Crystal, Space group, System, observed, Functional, Remark, Result
rhombohedral GaInAl2O6, "R3, rhombohedral", -, -, HSE06@PBE, -, computed band gap Eg 4.90 eV
trigonal ZnSiN2 (zinc silicon nitride), "P3m1, trigonal", sheared by +2.25% between the [11-20] and [1-100] axes, -, GGA-PBEsol, -, computed band gap Eg 0.72 eV
trigonal AlTi2Y3O9, "P-3m1, trigonal", in the unit cell of La3Ti2AlO9, -, GGA-PBE, -, net magnetization 0.07 μ_B/atom
monoclinic MoNbW2Ge2Si6, "Pm, monoclinic", +1% (001) biaxial strain, -, GGA-PBEsol, -, unit cell dimension a 6.552 Å; length of lattice vector b 3.267 Å; c 7.969 Å; crystal density 8.473 g cm⁻³; average distance from each atom to its closest neighbor 2.616 Å; distance from tungsten to the closest atom in its first coordination shell 2.596 Å
trigonal Ti3GeO8, "P3m1, trigonal", +2% (11-20) biaxial strain, -, PBE0, -, computed band gap Eg 5.68 eV
orthorhombic TiHfPb2O6, "Pmm2, orthorhombic", -, -, SevenNet-0 (machine-learned potential), -, lowest ω_opt(Γ) (< 0 if imaginary) -40.71 cm^-1
orthorhombic GaIn3PAs3, "Pmm2, orthorhombic", -2% (001) biaxial strain, -, PET-OMAD-S (machine-learned potential), -, mean atomic volume 25.6 Å^3/atom
defect chalcopyrite zinc indium selenide, -, -, "ZnIn2Se4 (I-4): electronic permittivity = 6.84 (film, nanostructure, transmittance and reflectance)", GGA-PBEsol, doubtful, average high-frequency dielectric constant 8.287; n∞ (orientational average) 2.879
hexagonal TaMo3S8, "P-6m2, hexagonal", -, -, PBE+D3(BJ), -, crystal density 5.694 g cm⁻³; average distance from each atom to its closest neighbor 2.417 Å; unit cell dimension a 3.189 Å; c 24.02 Å; average distance from the Ta site to its 6 nearest neighbors 2.444 Å
trigonal HfAl2CdO6, "P-3m1, trigonal", -1.5% (0001) biaxial strain, -, DFT-LDA, -, mean atomic volume 10.7 Å^3/atom
TiV2NbO8, Pm, -, -, PET-OMat-S (machine-learned potential), doubtful: it relaxed to a cell whose proportions differ from the given one's by over 8%; without LO-TO splitting, highest phonon wavenumber at q = 0 (without LO–TO splitting) 855 cm^-1
tetragonal SnTi2PbO6, "P4/mmm, tetragonal", -, -, GGA-PBE, doubtful: it includes the strain energy of another functional's geometry, formation enthalpy -2.17 eV atom⁻¹
4H-germanium, -, -, "a = 3.99, c = 13.107 Å (4-layer polytype, powder X-ray diffraction refinement); Ge (Fd-3m): density = 5.323 g/cm³ (at STP)", GGA-PBEsol, -, unit cell dimension a 4.005 Å; c 13.13 Å; crystal density 5.290 g cm⁻³; average distance from each atom to its closest neighbor 2.451 Å
hexagonal AuPt, "P-6m2, hexagonal", +0.75% (0001) biaxial strain, -, PET-OMAD-S (machine-learned potential), -, mean atomic volume 16.1 Å^3/atom
monoclinic In4AsP3, "Cm, monoclinic", "ordered, space group Cm, 46% unlike pairs", -, GFN1-xTB (tight binding), -, mean atomic volume 26.9 Å^3/atom
TiTaC2, Pmmn, +1.6% uniaxial strain along [100], -, r2SCAN+SOC, -, mean atomic volume 10.7 Å^3/atom
trigonal NbVCN, "P3m1, trigonal", -, -, PET-OMAD-S (machine-learned potential), -, isotropic shear modulus μ (Hill approximation) 177.4 GPa; E_VRH 442.2 GPa; second-order elastic constant C11 501.9 GPa; second-order elastic constant C12 154.5 GPa; second-order elastic constant C13 160.6 GPa; second-order elastic constant C33 687.8 GPa
NaMnBi, P4/nmm, "+1.5% biaxial strain in the (110) plane, other dimensions held", -, r2SCAN meta-GGA, -, average distance from each atom to its closest neighbor 3.027 Å; distance from sodium to the closest atom in its first coordination shell 3.338 Å; maximum first-shell bond length around sodium 3.501 Å
tetragonal TiZrBa2O6, "P4/mmm, tetragonal", -, -, GGA-PBE, doubtful, orientationally averaged effective hole mass (harmonic average) 1.324 m_0
cubic Mg3Pd, "Pm-3m, cubic", -, -, GGA-PBEsol, -, formation enthalpy -0.34 eV atom⁻¹
tetragonal SnGeS2, "P4/mmm, tetragonal", -, -, GGA-PBEsol, -, isotropic shear modulus μ (Hill approximation) 38.80 GPa; E_VRH 97.13 GPa; second-order elastic constant C11 112.8 GPa; second-order elastic constant C12 67.47 GPa; second-order elastic constant C13 13.83 GPa; second-order elastic constant C33 170.8 GPa
rhombohedral BiSbSeTe2, "R3m, rhombohedral", +0.75% (0001) biaxial strain, -, PBE+D3(BJ), -, unit cell dimension a 4.274 Å; c 29.27 Å; crystal density 7.152 g cm⁻³; average distance from each atom to its closest neighbor 3.024 Å; distance from bismuth to the closest atom in its first coordination shell 3.051 Å; maximum first-shell bond length around bismuth 3.075 Å
PtPdNiSi, Pmc21, -, -, GGA-PBEsol, -, density of states within about 0.2 eV of the Fermi energy 0.558 states/eV per atom
tetragonal Al3As2Sb, "I-4m2, tetragonal", +2% (001) biaxial strain, -, r2SCAN meta-GGA, -, mean atomic volume 25.5 Å^3/atom
Fe, Fm-3m, -, "Fe (Im-3m): Poisson's ratio = 0.28 (welded), longitudinal speed of sound = 6 km/s, transverse speed of sound = 3.22 km/s (soft iron), Debye temperature = 457 K (calorimetric, from low-temperature heat capacity)", GGA-PBE, doubtful, second-order elastic constant C44 246.4 GPa; νH 0.244; longitudinal wave speed cL in a polycrystal 7.586 km s⁻¹; transverse elastic wave velocity in the polycrystal 4.415 km s⁻¹; θD^el 669.8 K
Nb8AsP7, C2, -, -, MACE-MPA-0 (machine-learned potential), -, isotropic shear modulus μ (Hill approximation) 106.4 GPa; E_VRH 271.3 GPa
orthorhombic Ga2Ni3Gd2, "Pmma, orthorhombic", -, -, PBE+U, -, unit cell dimension a 9.030 Å; length of lattice vector b 4.052 Å; c 6.916 Å
monoclinic MoWTe4, "P21/m, monoclinic", sheared by +1.5% between the [100] and [010] axes, -, PBE+D3(BJ), -, average distance from each atom to its closest neighbor 2.735 Å; distance from molybdenum to the closest atom in its first coordination shell 2.701 Å; maximum first-shell bond length around molybdenum 2.899 Å
BN (boron nitride), -, "ultrathin sheet, biaxially strained in plane by -1%", -, GFN1-xTB (tight binding), -, lowest ω_opt(Γ) (< 0 if imaginary) 684.4 cm^-1
tetragonal Sn5MgO6, "P4mm, tetragonal", -1.5% (001) biaxial strain, -, HSE06@PBE, -, computed minimum direct band gap 2.052 eV
layered RhLiO2, -, -, -, r2SCAN meta-GGA, -, second-order elastic constant C33 172.0 GPa; second-order elastic constant C44 40.50 GPa; νH 0.314; longitudinal wave speed cL in a polycrystal 5.807 km s⁻¹; transverse elastic wave velocity in the polycrystal 3.023 km s⁻¹; θD^el 477.2 K
B2 cobalt aluminide, "Pm-3m, cubic", -, -, WC, -, density of states within about 0.2 eV of the Fermi energy 0.419 states/eV per atom; avg. Fermi velocity vF 3.167 10⁵ m/s; unscreened plasma energy averaged over polarisation directions 3.953 eV; ρ0λ averaged over transport directions 17.38 10⁻¹⁶ Ω m²